Formula & Symmetry & System & Theory & Remark & Result & expt. \\
\hline
CrPb2 & P6222 & - & SevenNet-l3i5 (machine-learned potential) & - & mean atomic volume 26 Å³ per atom & - \\
TaTiW$_2$ & Cmm2 & - & PET-OMat-S (machine-learned potential) & without LO-TO splitting & highest phonon wavenumber at q = 0 (without LO–TO splitting) 203 cm⁻¹ & - \\
AlBP$_2$ & P3m1 & under biaxial strain of +1% in the (11$\bar{2}$0) plane & GGA-PBEsol & - & a-axis lattice constant 3.508 Å; c 6.049 Å; density 2.587 g cm⁻³; avg. NN distance r$_{NN}$ 2.088 Å; d$_{min}$(P–first shell) 1.990 Å; d$_{max}$ from P to its first coordination shell 2.399 Å & - \\
BeS$_2$Zn & P$\bar{4}$m2 & - & r²SCAN & - & E$_{form}$ -1.1 eV atom⁻¹ & - \\
rocksalt NSc & Fm$\bar{3}$m & - & GGA-PBEsol & - & compression modulus 214 GPa & bulk modulus = 221 GPa (powder, synchrotron XRD in a diamond anvil cell to 53.9 GPa) \\
B1 CaS & - & pressure: 3 GPa & HSE06 & - & computed direct gap E$_g$,dir 4.395 eV & CaS (NaCl structure, Fm-3m) at ambient pressure: smallest direct gap = 5.34 eV (2 K, at X) \\
Lu & P6$_3$/mmc & - & GGA-PBEsol & without LO-TO splitting & highest phonon wavenumber at q = 0 (without LO–TO splitting) 126 cm⁻¹ & - \\
N$_3$TiZr$_2$ & I4/mmm & - & GGA-PBEsol & - & mean atomic volume 11 Å³ per atom & - \\
B2 RuV & - & - & r²SCAN & - & a-axis lattice constant 2.986 Å; density 9.481 g cm⁻³; avg. NN distance r$_{NN}$ 2.586 Å; d$_{min}$(Ru–first shell) 2.586 Å; d$_{max}$ from Ru to its first coordination shell 2.586 Å & a = 3 Å (diffraction) \\
CMgNi$_3$ & Pm$\bar{3}$m & - & GGA-PBE & - & D(E) averaged from about 0.2 eV below to about 0.2 eV above E$_F$ 0.869 states/eV per atom & - \\
MgSSeZn & P3m1 & under biaxial strain of -1% in the (0001) plane & LDA & - & mean atomic volume 22 Å³ per atom & - \\
alpha-AlLiO$_2$ & - & -4.5% uniaxial strain parallel to [0001] & GGA-PBEsol & - & lowest zone-center optical phonon frequency (negative if imaginary) 303.3 cm⁻¹; average κ$_L$ at 300 K 28.95 W/(m·K); lattice thermal conductivity perpendicular to the c axis at 300 K 36.98 W/(m·K); c-axis phonon thermal conductivity κ$_{ph}$ at T = 300 K 12.90 W/(m·K); lattice thermal conductivity (κ$_{xx}$ + κ$_{yy}$ + κ$_{zz}$)/3 at 300 K with one isotope per element 30.57 W/(m·K) & unstrained AlLiO2 (P41212): thermal conductivity = 13.5 W/(m K) (300 K, experimental value quoted from Ortiz et al.) \\
Sb$_2$Ti & I4/mcm & under biaxial strain of +1% in the (001) plane & GGA-PBEsol & doubtful & D(E) averaged from about 0.2 eV below to about 0.2 eV above E$_F$ 0.285 states/eV per atom & - \\
hcp Re & - & +2.4% biaxial (0001) strain at constant perpendicular cell length & revPBE & doubtful & mean Fermi speed 4.529 10⁵ m/s & - \\
hexagonal InN & - & -2.4% biaxial (0001) strain at constant perpendicular cell length & GGA-PBEsol & - & E$_{strain}$ 19.05 meV/atom; half-trace of the in-plane stress tensor (compression negative) -8.533 GPa & - \\
WC-type NNb & - & pressure: 3 GPa & LDA (VWN) & - & D(E) averaged from about 0.2 eV below to about 0.2 eV above E$_F$ 0.123 states/eV per atom & - \\
β-tin Si & - & - & r²SCAN & - & mean atomic volume 15 Å³ per atom & Si (Fd-3m): volume = 20.02 Å³/atom (diffraction) \\
AgGeLi & P6$_3$mc & with the lattice vectors of LiGaGe & GGA-PBEsol & - & avg. NN distance r$_{NN}$ 2.585 Å; average of the 7 shortest interatomic distances from the Ag site 2.641 Å & - \\
B2 YZn & - & +1.5% uniaxial strain parallel to [001] & r²SCAN & - & mean atomic volume 23 Å³ per atom & unstrained YZn (Pm-3m): volume = 22.90 Å³/atom (diffraction) \\
ZrHfC2 & P4/mmm & on the lattice of ZrTaC2 & r²SCAN & - & computed bandgap energy 0.0 eV & - \\
wurtzite GaN & P63mc & -2% uniaxial strain along [0001] & GGA-PBE & - & mean atomic volume 12 Å³ per atom & unstrained GaN (P63mc): volume = 11.52 Å³/atom (diffraction) \\
PbS$_3$Ti & P4mm & - & rSCAN & - & computed bandgap energy 0.4 eV & - \\
C$_2$TaZr & P4/mmm & - & GGA-PBEsol & - & E$_{form}$ -0.8 eV atom⁻¹ & - \\
2H-SZn & - & - & PBEsol on HSE06 bands with spin–orbit coupling & - & orientation-averaged electron mobility at 300 K 457.8 cm²/Vs; ab-plane electron mobility μ$_e$ at T = 300 K 449.7 cm²/Vs; c-axis component of the electron mobility tensor at 300 K 474.1 cm²/Vs; electron mobility at 300 K averaged over directions in the strained plane 461.9 cm²/Vs; out-of-plane electron mobility at 300 K under in-plane strain 449.7 cm²/Vs; Tr(μ$_h$)/3 at T = 300 K 40.73 cm²/Vs & SZn (phase not stated): electron mobility = 0.0165 m²/(V s), or 165 cm²/(V s) (300 K, pure), hole mobility = 10 cm²/(V s) (300 K, high purity); SZn (wurtzite, P63mc): electron mobility = 165 cm²/(V s) (along c, drift mobility); SZn (α, wurtzite, P63mc): electron mobility = 165 cm²/(V s) (in the basal plane) \\